We ran r2SCAN meta-GGA on B2 CuY and found that its volume per atom is 21 Å^3/atom.
When triclinic Mn<sub>2</sub>CuSr<sub>4</sub>O<sub>9</sub> (P1) is calculated with r²SCAN+U+rVV10, the volume per atom is 13 Å^3/atom.
When Ni2GaGe (P21) is calculated with r²SCAN+rVV10, the volume per atom is 12 Å^3/atom.
As measured, Cs2P3 (Fmmm) has a volume of 35.29 Å³/atom (diffraction). We ran r2SCAN meta-GGA on Cs2P3 (Fmmm) and found that its volume per atom is 36 Å^3/atom.
In the lab, InN (P63mc) shows a volume of 15.39 Å³/atom (diffraction). When cubic indium nitride (F-43m) is calculated with r2SCAN meta-GGA, the volume per atom is 16 Å^3/atom.
When tetragonal Ga<sub>3</sub>Fe<sub>2</sub>Mn<sub>4</sub> (I4/mmm) is calculated with r2SCAN meta-GGA, the volume per atom is 14 Å^3/atom.
When orthorhombic Fe<sub>4</sub>YSi<sub>2</sub> (Pnnm) is calculated with r2SCAN meta-GGA, the volume per atom is 14 Å^3/atom.
When orthorhombic Ag<sub>8</sub>Se (Cmmm) is calculated with r2SCAN meta-GGA, the volume per atom is 19 Å^3/atom.
When trigonal PtTe<sub>5</sub> (P-3m1) is calculated with r2SCAN meta-GGA, the volume per atom is 31 Å^3/atom.
When V3O6(AsO4) (P-4m2) is calculated with r²SCAN+U, the volume per atom is 13 Å^3/atom.
In the lab, PtCaGe (Pnma) shows a volume of 19.59 Å³/atom (diffraction). When orthorhombic PtCaGe (Pnma) is calculated with r2SCAN meta-GGA, the volume per atom is 20 Å^3/atom.
In experiments on LiGaSi (F-43m), the volume is 18.83 Å³/atom (diffraction). We ran r2SCAN meta-GGA on LiGaSi (F-43m) and found that its volume per atom is 16 Å^3/atom.
We ran r2SCAN meta-GGA on tetragonal HgAs<sub>2</sub> (I4<sub>1</sub>22) and found that its volume per atom is 26 Å^3/atom.
We ran r2SCAN meta-GGA on β-tin tetraborate and found that its volume per atom is 9 Å^3/atom.
When rhombohedral aluminum selenate (R-3) is calculated with r2SCAN meta-GGA, the volume per atom is 13 Å^3/atom.
When cubic InNiDy<sub>4</sub> (F-43m) is calculated with r2SCAN meta-GGA, the volume per atom is 26 Å^3/atom.